{"formula": "LiScPdSn", "sg": "F-43m", "xc": "HSE", "calculated lowest direct band-gap energy E_dir [eV]": 1.174}
{"formula": "vacancy-ordered double perovskite Cs2TeBr6", "sg": "Fm-3m", "case": "(111) surface, 18.8 Å film", "xc": "HSE", "calculated lowest direct band-gap energy E_dir [eV]": 2.955}
{"formula": "MgAl2GeN4", "sg": "I-42m", "xc": "r²SCAN", "calculated lowest direct band-gap energy E_dir [eV]": 3.949}
{"formula": "monoclinic YHSe₂", "sg": "P2₁/m, no. 11", "xc": "rVV10", "calculated lowest direct band-gap energy E_dir [eV]": 1.723}
{"formula": "Ruddlesden-Popper Sr2TiO4", "sg": "I4/mmm", "case": "(001) surface, 6.3 Å film", "xc": "HSEsol", "calculated lowest direct band-gap energy E_dir [eV]": 3.532}
{"formula": "BeO", "sg": "P63/m", "xc": "r²SCAN", "calculated lowest direct band-gap energy E_dir [eV]": 7.103, "measured": "BeO (P63mc): band gap 10.4 eV"}
{"formula": "FrLiHgSe2", "sg": "I-4m2", "case": "(100) surface, 6.6 Å film", "xc": "HSE03", "calculated lowest direct band-gap energy E_dir [eV]": 1.593}
{"formula": "orthorhombic Sr₂SnO₄ (110) surface", "sg": "Cmce, no. 64", "case": "10.4 Å film", "xc": "HISS", "calculated lowest direct band-gap energy E_dir [eV]": 4.662, "measured": "bulk Sr2SnO4 (Cmce): optical gap 4.6 eV (roughly, at an unstated temperature, by optical absorption)"}
{"formula": "In2PSb", "sg": "Cm", "xc": "r²SCAN+SOC", "remark": "doubtful: the gap is so narrow that the bands may be crossed or inverted", "calculated lowest direct band-gap energy E_dir [eV]": 0.120}
{"formula": "tetragonal AlBAs₂ (100) surface", "sg": "P4̄m2, no. 115", "case": "12.8 Å film", "xc": "HSE", "calculated lowest direct band-gap energy E_dir [eV]": 1.071}
{"formula": "triclinic BaSiTe₃ (010) surface", "sg": "P1̄, no. 2", "case": "7.7 Å film", "xc": "HSE12", "calculated lowest direct band-gap energy E_dir [eV]": 2.261}
{"formula": "orthorhombic ordered Rb₀.₅Na₂.₅As (010) surface", "sg": "Immm, no. 71", "case": "8.9 Å film", "xc": "sX-LDA", "calculated lowest direct band-gap energy E_dir [eV]": 0.371}
{"formula": "tetragonal CsTl₂NbTe₄ (001) surface", "sg": "I4̄2m, no. 121", "case": "13.5 Å film", "xc": "HSE", "calculated lowest direct band-gap energy E_dir [eV]": 2.382}
{"formula": "orthorhombic SrThBr₆", "sg": "Pmma, no. 51", "case": "2D sheet, 1 layer", "xc": "rVV10", "calculated lowest direct band-gap energy E_dir [eV]": 2.391}
{"formula": "monoclinic CaZnAs", "sg": "C2/m, no. 12", "xc": "r²SCAN", "calculated lowest direct band-gap energy E_dir [eV]": 1.043}
{"formula": "monoclinic Cd₅SSeTe₃ (010) surface", "sg": "Cm, no. 8", "case": "4.4 Å film", "xc": "HSE", "calculated lowest direct band-gap energy E_dir [eV]": 2.818}
{"formula": "AuSn4Sb3", "sg": "Pmn21", "case": "(110) surface, 12.0 Å film", "xc": "r²SCAN+SOC", "remark": "doubtful: the gap is so narrow that the bands may be crossed or inverted", "calculated lowest direct band-gap energy E_dir [eV]": 0.191}
{"formula": "orthorhombic ZnTiN₂ (010) surface", "sg": "Pna2₁, no. 33", "case": "16.2 Å film", "xc": "r²SCAN", "calculated lowest direct band-gap energy E_dir [eV]": 2.461}
{"formula": "hexagonal SrAuP (112̄0) surface", "sg": "P6₃/mmc, no. 194", "case": "4.3 Å film", "xc": "LAK", "calculated lowest direct band-gap energy E_dir [eV]": 0.971}
{"formula": "orthorhombic Zn₂NBr", "sg": "Pna2₁, no. 33", "xc": "HISS+SOC", "calculated lowest direct band-gap energy E_dir [eV]": 3.989, "measured": "band gap 3.28 eV"}
{"formula": "PtTe", "case": "(101)-oriented film, about 14 Å thick", "xc": "HSE", "remark": "doubtful", "calculated lowest direct band-gap energy E_dir [eV]": 1.042}
{"formula": "tetragonal SrSiAs₂ (110) surface", "sg": "I4̄2d, no. 122", "case": "10.1 Å film", "xc": "GW (G0W0@r²SCAN)", "calculated lowest direct band-gap energy E_dir [eV]": 2.587}
{"formula": "tetragonal AlN (110) surface", "sg": "P4₂/mnm, no. 136", "case": "5.6 Å film", "xc": "HSE12s", "calculated lowest direct band-gap energy E_dir [eV]": 3.295, "measured": "AlN (F-43m): smallest direct gap 5.93 eV (film, spectroscopic ellipsometry)"}
{"formula": "alpha-PbCl₂ (001) surface", "case": "10.0 Å film", "xc": "HSE", "calculated lowest direct band-gap energy E_dir [eV]": 3.786, "measured": "bulk PbCl2 (orthorhombic, Pnma): band gap 4.88 eV (298 K)"}
{"formula": "BaScAuTe3", "sg": "Cmcm", "case": "(110) surface, 12.5 Å film", "xc": "BEEF-vdW", "remark": "doubtful: the cells may differ in a second way, such as a distortion that only some of them made, so their differences needn't come from the stated change", "calculated lowest direct band-gap energy E_dir [eV]": 0.993}
{"formula": "Cs2SnCl3Br", "sg": "I4mm", "xc": "HSE", "calculated lowest direct band-gap energy E_dir [eV]": 2.182, "harmonic average of the effective mass of holes over crystal directions [m0]": 0.236}
{"formula": "monoclinic SnPt₃S₂Se₆", "sg": "Pm, no. 6", "case": "2D sheet, 1 layer", "xc": "r²SCAN+D3(BJ)", "calculated lowest direct band-gap energy E_dir [eV]": 1.298}
{"formula": "NaC", "sg": "Immm", "case": "(010) surface, 13.5 Å film", "xc": "HSE12", "calculated lowest direct band-gap energy E_dir [eV]": 4.800}
{"formula": "monoclinic TiGeO₄ (100) surface", "sg": "C2/m, no. 12", "case": "9.3 Å film", "xc": "HSE12s", "calculated lowest direct band-gap energy E_dir [eV]": 4.264}
{"formula": "trigonal TlCdSbCl₆", "sg": "P312, no. 149", "xc": "HSE", "calculated lowest direct band-gap energy E_dir [eV]": 3.980}
{"formula": "monoclinic CsTlTeSe₂ (010) surface", "sg": "C2/m, no. 12", "case": "10.7 Å film", "xc": "HSE", "calculated lowest direct band-gap energy E_dir [eV]": 1.606}
{"formula": "tetragonal HgS (110) surface", "sg": "P4₂/mnm, no. 136", "case": "12.7 Å film", "xc": "HSEsol+SOC", "calculated lowest direct band-gap energy E_dir [eV]": 1.218, "measured": "bulk HgS (hexagonal, P3121): band gap 2.0 eV (300 K)"}